According to HSE06+D3, monoclinic C30H18 (C2/c) (under 4 GPa) has a computed lowest direct bandgap of 1.503 eV. Measurements on Ag2GeS3 (Cmc21) find a smallest direct gap of 2.13 eV (powder, UV-vis diffuse reflectance). At the PBEsol level, orthorhombic Ag2GeS3 (Cmc21) shows a computed lowest direct bandgap of 0.596 eV. At the HSE06 level, monoclinic CuBi3O6 (P2/m) shows a computed lowest direct bandgap of 1.517 eV. At the HSE06 level, Sr2ScAuO6 (Fm-3m) shows a computed lowest direct bandgap of 3.301 eV. According to evGW@r2SCAN, W2CrSe4Te2 (P3m1) (+0.75% biaxial strain in the (0001) plane) has a computed lowest direct bandgap of 0.638 eV. In the lab, Cu2O (Pn-3m) shows a band gap of 2.17 eV (cuprite, single crystal, 1.2 K, optical absorption). According to BEEF-vdW, cuprite (dicopper oxide) has a computed lowest direct bandgap of 0.487 eV. According to r2SCAN, orthorhombic Mg3TeSe2 (Immm) ((010) plane strained biaxially by -1%) has a computed lowest direct bandgap of 1.456 eV. According to DD-PBE0, ZnO2 (Pa-3) (+3% uniaxial strain along [110]) has a computed lowest direct bandgap of 5.018 eV and an optical transition energy (median) of 12.47 eV.